Compound & Space group & Case & expt. & Method & Remark & Result \\
\hline
TiVI6 & P-31m & - & - & GGA-PBE & - & net magnetization 0.3 μ_B/atom \\
Ag & Fm-3m & - & shear modulus = 29 GPa (polycrystal, cast block, average over directions, torsion), Young's modulus = 82.7 GPa (fcc), C11 = 124 GPa (fcc, 298 K), C12 = 93 GPa (single crystal, 300 K) & GGA-PBEsol & - & D(E) averaged from about 0.2 eV below to about 0.2 eV above E_F 0.263 states/eV per atom; average band velocity magnitude at E_F 14.19 10⁵ m/s; modulus of rigidity (Hill average) 35.39 GPa; polycrystalline Young's modulus (Hill) 96.57 GPa; second-order elastic constant C11 143.9 GPa; second-order elastic constant C12 106.2 GPa \\
GeSb2SeTe3 & - & 2D form, ΔL/L_0 = +3.6% along the in-plane direction orthogonal to a shortest lattice vector, other dimensions clamped & - & GLLB-SC & - & calculated E_g (direct) 1.036 eV \\
Ga2ZnLi & P2/m & - & - & r²SCAN & - & calculated density 5.671 g/cc; average nearest-neighbor distance 2.665 Å; a-axis lattice constant 4.583 Å; lattice constant c 7.348 Å; β (conventional cell) 101.0 deg; mean Zn-site bond distance (CN = 12) 2.804 Å \\
AlLuLa2O6 & P-6m2 & - & - & optB88-vdW & - & calculated E_g (direct) 3.547 eV \\
ordered Hf0.25Zr0.25Ti0.5O2 & Cm & shear strain of +1.12% between the [010] and [100] directions & - & GLLB-SC & doubtful & m_e* 2.86 m_e \\
ordered Ga0.5Al0.5BN2 & Cm & ε_biax = -1% in the (100) plane & - & GGA-PBEsol & - & calculated E_g (direct) 3.923 eV \\
NbScO4 & P-4m2 & using the YNbO4 cell parameters & - & MACE-MPA-0 (machine-learned potential) & without LO-TO splitting & maximum zone-center phonon frequency (no LO-TO splitting) 557 cm⁻¹ \\
tetragonal YOCl & P4/nmm & +1.5% biaxial strain in the (110) plane & - & GGA-PBE & - & calculated E_g (direct) 5.032 eV \\
nickeline (NiAs) & P6_3/mmc & uniaxially strained by +2.25% along [11-20] & unstrained NiAs (niccolite, P63/mmc): band gap = 0 eV (metallic, no gap) & GGA-PBE & - & calculated bandgap energy 0.0 eV \\
Bi2Mg2Ca & P-3m1 & - & volume = 29.57 Å³/atom (173 K, diffraction) & r²SCAN+D3(BJ) & - & cell volume per atom 30 Å3/atom \\
CuF2 & - & 2D form & - & HSE & - & largest on-site spin moment 0.809 μB \\
TlBr & - & 2D form, strained +1.6% along both in-plane axes & - & HSE06@PBE & - & calculated E_g (direct) 3.871 eV \\
tausonite (TiSrO3) & - & - & smallest direct gap = 3.75 eV (cubic perovskite) & PBE0 & - & calculated E_g (direct) 4.438 eV \\
BiInAg7Au & Pm & - & - & GGA-PBEsol & - & D(E) averaged from about 0.2 eV below to about 0.2 eV above E_F 0.285 states/eV per atom \\
ZrTiGe2 & Amm2 & +2% biaxial strain in the (001) plane & - & revTPSS & - & D(E) averaged from about 0.2 eV below to about 0.2 eV above E_F 0.464 states/eV per atom \\
SnCoCu2S4 & Fmm2 & ε_biax = +1% in the (001) plane & unstrained SnCoCu2S4 (I-42m): volume = 19.63 Å³/atom (diffraction) & PET-OMat-S+D3(BJ) (machine-learned potential) & - & cell volume per atom 19 Å3/atom \\
TiTaN2 & Imm2 & - & - & PET-OMat-S (machine-learned potential) & - & formation enthalpy -1.4 eV/atom \\
shcherbinaite (V2O5) & - & - & - & r²SCAN & - & reciprocal of the direction-averaged inverse hole effective mass 2.531 m_e \\
ordered K0.5Rb0.5Au & Fm-3m & - & - & GGA-PBE & - & cell volume per atom 35 Å3/atom \\
α-Mg3Bi2 & P-3m1 & - & shear modulus = 13.4 GPa (resonant ultrasound spectroscopy), Young's modulus = 36 GPa (by resonant ultrasound spectroscopy) & SevenNet-l3i5+D3(BJ) (machine-learned potential) & - & modulus of rigidity (Hill average) 9.84 GPa; polycrystalline Young's modulus (Hill) 27.58 GPa; second-order elastic constant C11 54.93 GPa; second-order elastic constant C12 43.39 GPa; second-order elastic constant C13 37.40 GPa; second-order elastic constant C33 73.46 GPa \\
MgTl2C2 & P-3m1 & - & - & rev-vdW-DF2 & - & D(E) averaged from about 0.2 eV below to about 0.2 eV above E_F 0.410 states/eV per atom \\
Zr2HfPb3O9 & Cmmm & - & - & GGA-PBEsol & doubtful & m_e* 0.27 m_e \\
PdCo3 & R-3m & -1.5% biaxial strain in the (0001) plane & - & rSCAN & - & D(E) averaged from about 0.2 eV below to about 0.2 eV above E_F 0.899 states/eV per atom; average band velocity magnitude at E_F 3.480 10⁵ m/s; spin polarization near E_F -68.45 %; largest on-site spin moment 1.984 μB \\